DFT results

| Compound | Symmetry | System | Functional | Remark | Result | experiment |
|---|---|---|---|---|---|---|
| BaAl₂ZrO₆ (barium aluminum zirconium oxide) | R32, No. 155 | - | HSE06@PBE | - | theoretical smallest direct gap 4.988 eV | - |
| Mo₂Se₃Te | Pmm2, No. 25 | - | HSE06@PBE | - | theoretical smallest direct gap 1.353 eV | Mo2Se3Te (alloy, P63/mmc): optical gap = 1.42 eV (1 layer, photoluminescence peak) |
| rutile tin(IV) oxide | - | - | HSE06@PBE | - | theoretical smallest direct gap 2.698 eV | band gap = 3.6 eV (n-type) |
| Ru6Ge2Si | P-6 | -0.5% biaxial strain in the (0001) plane | PET-OMAD-S (machine-learned potential) | - | energy relative to the unstrained cell 0.879 meV/atom; mean in-plane stress, positive in tension -2.065 GPa | - |
| Cs₂AgScF₆ (cesium silver scandium fluoride) | Fm3̄m, No. 225 | - | MACE-MPA-0 (machine-learned potential) | without LO-TO splitting | top optical phonon 469 cm-1 | - |
| Mg₂C (magnesium methanide) | Fm3̄m, No. 225 | ε = -3.6% along [001], all other strain components zero | r2SCAN+D4 | - | mean electron mass 0.27 m_e | - |
| zircon thorium orthogermanate | - | uniaxial strain ε = -3% along [100] | r2SCAN+rVV10 | - | energy relative to the unstrained cell 11.23 meV/atom; uniaxial stress, positive in tension -8.555 GPa | - |
| Ta₂W₂CN₃ | P4/mmm, No. 123 | P = 8 GPa | MS2 | - | density of states within about 0.2 eV of the Fermi level 0.519 states/eV per atom | - |
| FeCo₂Ni intermetallic | P2/m, No. 10 | - | PET-OMat-S (machine-learned potential) | - | energy of formation 0.0 eV/atom | - |
| InB₄N₅ | R3m, No. 160 | - | SevenNet-0 (machine-learned potential) | doubtful: it relaxed to a cell whose proportions differ from the given one's by over 8% | elastic constant C11 441.6 GPa; elastic constant C12 130.9 GPa; elastic constant C13 198.4 GPa; elastic constant C33 620.7 GPa; elastic constant C44 -108.3 GPa | - |
| TiGeO₄ | Pnc2, No. 30 | - | SevenNet-0 (machine-learned potential) | - | volume 10 Å³/atom | - |
| WMo₃ intermetallic | P2/m, No. 10 | +0.75% (001) biaxial strain | PBEsol | - | lattice constant a 2.741 Å; lattice constant b 4.467 Å; lattice constant c 5.172 Å; density 12.57 g/cm³; mean distance to the nearest neighbour 2.699 Å; shortest distance from Mo to its first shell of neighbours 2.697 Å | - |